Calculated properties

| crystal | space group | method | result | experiment |
|---|---|---|---|---|
| ZrTa2Ge3 | P21/c | r2SCAN | magnetic moment per atom 0.00 μB per atom | - |
| BiVO4 (bismuth vanadate) | Ama2 | r2SCAN | atomic volume 17.8 A^3/atom | BiVO4 (Pbcn): volume 13.44 Å³/atom (diffraction) |